First-principles data

GaTe, nanosheet, both in-plane lattice constants changed by -0.75%; PBE+D3(BJ) (remark: without LO-TO splitting); top zone-centre optical mode 284 1/cm
rock-salt CaTe (Fm-3m); LDA (remark: without LO-TO splitting); top zone-centre optical mode 171 1/cm
ordered Si0.5Ge0.5 (No. 187), -1% uniaxial deformation along [11-20]; Tersoff (force field) (remark: without LO-TO splitting); top zone-centre optical mode 503 1/cm [lab value: Si0.5Ge0.5 (diamond-type random alloy, Fd-3m): highest zone-centre phonon = 490 cm⁻¹ (film, 300 K, Raman scattering)]
ordered TiSi0.5Ge0.5 (No. 10), (001) biaxial strain, ε = +3%; PBEsol (remark: without LO-TO splitting); top zone-centre optical mode 322 1/cm
1T-PtS2 (P-3m1); rev-vdW-DF2 (remark: without LO-TO splitting); top zone-centre optical mode 326 1/cm [lab value: PtS2 (P-3m1): highest zone-centre phonon = 343 cm⁻¹ (film, Raman)]
ordered CdS0.5Se0.5 (No. 156), +1.5% strain along the [0001] axis, no transverse cell relaxation; LDA (remark: without LO-TO splitting); top zone-centre optical mode 267 1/cm
Al6N5P (No. 187); PET-OMat-S+D3(BJ) (machine-learned potential) (remark: without LO-TO splitting); top zone-centre optical mode 1008 1/cm
TiPBr (No. 187); LDA (remark: without LO-TO splitting); top zone-centre optical mode 450 1/cm
Ge2Si (No. 12), (001) biaxial strain, ε = -0.5%; GFN1-xTB (tight binding) (remark: without LO-TO splitting); top zone-centre optical mode 392 1/cm
MgSiN2 (No. 160); PET-OMAD-S (machine-learned potential) (remark: without LO-TO splitting); top zone-centre optical mode 1029 1/cm [lab value: MgSiN2 (wurtzite-derived orthorhombic, Pna21): highest zone-centre phonon = 1026 cm⁻¹ (powder, Raman)]
cubic InP (No. 216), -0.5% uniaxial deformation along [110]; Vashishta (force field) (remark: without LO-TO splitting); top zone-centre optical mode 322 1/cm [lab value: unstrained InP (zinc blende, F-43m): highest zone-centre phonon = 305 cm⁻¹ (single crystal, 300 K, Raman scattering)]
Mg3CdZn2Se6 (No. 156); MACE-MPA-0 (machine-learned potential) (remark: without LO-TO splitting); top zone-centre optical mode 309 1/cm
BaTiInSi2 (No. 65); PET-OMat-S (machine-learned potential) (remark: without LO-TO splitting); top zone-centre optical mode 427 1/cm
B3 AlP, (110) biaxial strain, ε = +1.2%; PBE (remark: without LO-TO splitting); top zone-centre optical mode 421 1/cm [lab value: unstrained AlP (F-43m): zone-centre TO phonon = 54.6 meV (300 K)]
Li2S (No. 225); PBE+D3(BJ) (remark: without LO-TO splitting); top zone-centre optical mode 407 1/cm [lab value: highest zone-centre phonon = 373 cm⁻¹ (powder, Raman spectroscopy)]
ordered Cd0.5Zn0.5Te (No. 160); PET-MAD-S 1.6 (machine-learned potential) (remark: without LO-TO splitting); top zone-centre optical mode 175 1/cm
Cu2CdSnO4 (No. 12); PBEsol (remark: without LO-TO splitting); top zone-centre optical mode 651 1/cm
Na2MgSn (No. 194), +1% uniaxial deformation along [0001]; PBEsol (remark: without LO-TO splitting); top zone-centre optical mode 210 1/cm
CaZn6O7 (No. 44); MACE-MPA-0 (machine-learned potential) (remark: without LO-TO splitting); top zone-centre optical mode 517 1/cm
ordered SnS0.8Te0.2 (No. 87); SevenNet-l3i5 (machine-learned potential) (remark: without LO-TO splitting); top zone-centre optical mode 178 1/cm
TiSi (No. 65), (010) biaxial strain, ε = +4.5%; RPBE (remark: without LO-TO splitting); top zone-centre optical mode 309 1/cm
Zn6SnO8 (No. 225); LDA (remark: without LO-TO splitting); top zone-centre optical mode 599 1/cm
Si2CGe (No. 115), (001) biaxial strain, ε = +1%; PET-OMAD-S (machine-learned potential) (remark: without LO-TO splitting); top zone-centre optical mode 613 1/cm
ordered InAs0.5Sb0.5 (No. 115); PET-OMat-S (machine-learned potential) (remark: without LO-TO splitting); top zone-centre optical mode 185 1/cm